{"formula": "ordered In₀.₆₂₅Ga₀.₃₇₅Se₀.₇₅S₀.₂₅", "sg": "P3m1", "case": "+1.6% uniaxial strain along [0001]", "xc": "PBE+D3(BJ)", "lattice constant a [Å]": 3.885, "lattice constant c [Å]": 33.21, "density [g/cm³]": 5.056, "mean distance to the nearest neighbour [Å]": 2.556, "shortest distance from Ga to its first shell of neighbours [Å]": 2.456, "longest distance from Ga to its first shell of neighbours [Å]": 2.629}
{"formula": "Al₃B₅N₈", "sg": "Amm2", "case": "at 4 GPa", "xc": "r²SCAN+D3(BJ)", "lattice constant a [Å]": 2.640, "lattice constant b [Å]": 12.56, "lattice constant c [Å]": 9.527, "density [g/cm³]": 2.597, "mean distance to the nearest neighbour [Å]": 1.504, "shortest distance from B to its first shell of neighbours [Å]": 1.419}
{"formula": "cubic indium digermanate", "case": "+1.2% uniaxial strain along [111]", "xc": "PBE", "lattice constant a [Å]": 9.877, "density [g/cm³]": 6.714, "mean distance to the nearest neighbour [Å]": 1.971, "shortest distance from Ge to its first shell of neighbours [Å]": 1.902, "longest distance from Ge to its first shell of neighbours [Å]": 1.934}
{"formula": "ordered MoS₀.₅Se₀.₅Te", "sg": "P3m1", "case": "+0.75% biaxial strain in the (0001) plane", "xc": "PBE+D3(BJ)", "lattice constant a [Å]": 3.367, "lattice constant c [Å]": 12.97, "density [g/cm³]": 7.277, "mean distance to the nearest neighbour [Å]": 2.587, "shortest distance from Se to its first shell of neighbours [Å]": 2.556, "longest distance from Se to its first shell of neighbours [Å]": 2.556}
{"formula": "La₃Si₂", "sg": "P4/mbm", "case": "at 3 GPa", "lab value": "La3Si2 (P4/mbm) at ambient pressure: a = 7.87, c = 4.5 Å, density = 5.633 g/cm³ (X-ray)", "xc": "LDA", "lattice constant a [Å]": 7.671, "lattice constant c [Å]": 4.261, "density [g/cm³]": 6.264, "mean distance to the nearest neighbour [Å]": 2.816, "shortest distance from La to its first shell of neighbours [Å]": 3.108, "longest distance from La to its first shell of neighbours [Å]": 3.142}
{"formula": "zirconium(IV) chloride", "sg": "P2/c", "case": "-1.2% biaxial strain in the (010) plane", "lab value": "ZrCl4 (P2/c): a = 6.361, b = 7.407, c = 6.256 Å (X-ray diffraction, on the paper's own axes); unstrained ZrCl4 (monoclinic, P2/c): density = 2.803 g/cm³ (288 K)", "xc": "PBE+D3(BJ)", "lattice constant a [Å]": 6.249, "lattice constant b [Å]": 7.476, "lattice constant c [Å]": 6.134, "density [g/cm³]": 2.850, "mean distance to the nearest neighbour [Å]": 2.392, "shortest distance from Zr to its first shell of neighbours [Å]": 2.324}
{"formula": "SnHgSe₂", "sg": "Cm", "case": "-0.5% biaxial strain in the (001) plane", "xc": "PBE+D3(BJ)", "lattice constant a [Å]": 11.68, "lattice constant b [Å]": 4.097, "lattice constant c [Å]": 4.685, "density [g/cm³]": 7.523, "mean distance to the nearest neighbour [Å]": 2.660, "shortest distance from Sn to its first shell of neighbours [Å]": 2.621}
{"formula": "InAlAsSb", "sg": "R3m", "xc": "PBE", "lattice constant a [Å]": 3.934, "lattice constant c [Å]": 21.38, "density [g/cm³]": 5.885, "mean distance to the nearest neighbour [Å]": 2.768}